First-principles data

Within DD-RSH-CAM, cubic LiHfRhPb in F-43m is found to have a theoretical band gap Eg of 1.38 eV.

Within HSE06, V3Mo3Si2 in R32 (+1.8% shear strain between [1-100] and [0001]) is found to have a theoretical band gap Eg of 0.00 eV.

Within HSE06, tetragonal Ag3Zn2F7 in I4/mmm (under an applied pressure of 8 GPa) is found to have a theoretical band gap Eg of 3.18 eV.

rhombohedral Mg4SnSe5 in R-3m was studied in HSE06, where its theoretical band gap Eg equals 1.40 eV.

NbSnPtSe6 in R3 was studied in HSE06, where its theoretical band gap Eg equals 0.00 eV.

Within HSE06, orthorhombic Cd3Hg2S5 in Imm2 (biaxial ε∥ = +1.5%, (001) plane) is found to have a theoretical band gap Eg of 1.27 eV.

Within HSE06, orthorhombic ZnGeN2 in Pna21 (-1% uniaxial strain along [001]) is found to have a theoretical band gap Eg of 3.34 eV. Experiment gives unstrained ZnGeN2 (Pna21) a band gap of 3.3 eV (approximate value).

Within DD-RSH-CAM, monoclinic PbCd2SSe2 in Cm is found to have a theoretical band gap Eg of 2.68 eV.

Within LDA, cubic Cs3SO4H in P-43m (+2% axial strain in the [111] direction) is found to have a theoretical band gap Eg of 2.36 eV.

Within LDA, cubic V4RhPt in F-43m (biaxial ε∥ = +2.4%, (001) plane) is found to have a theoretical band gap Eg of 0.00 eV.

Rb4TlH5 in R-3m was studied in HSE06, where its theoretical band gap Eg equals 1.20 eV.

monoclinic C2H2N6O4 in P21/c was studied in LDA, where its theoretical band gap Eg equals 2.98 eV.

RuB2-type osmium diboride was studied in PBEsol, where its theoretical band gap Eg equals 0.00 eV. In the lab, it shows a band gap of 0 eV (orthorhombic, metallic, no gap).

C8H6Te2 in P21/c (at 2 GPa) was studied in HSE06+D3, where its theoretical band gap Eg equals 2.36 eV.

Within MGGAC, trigonal In2Ga3Al3As8 in P3m1 (P3m1 site ordering, fraction of unlike pairs = 40%) is found to have a theoretical band gap Eg of 1.43 eV.

Within HSEsol+SOC, Ba2LiAuIn4 in Amm2 is found to have a theoretical band gap Eg of 0.00 eV.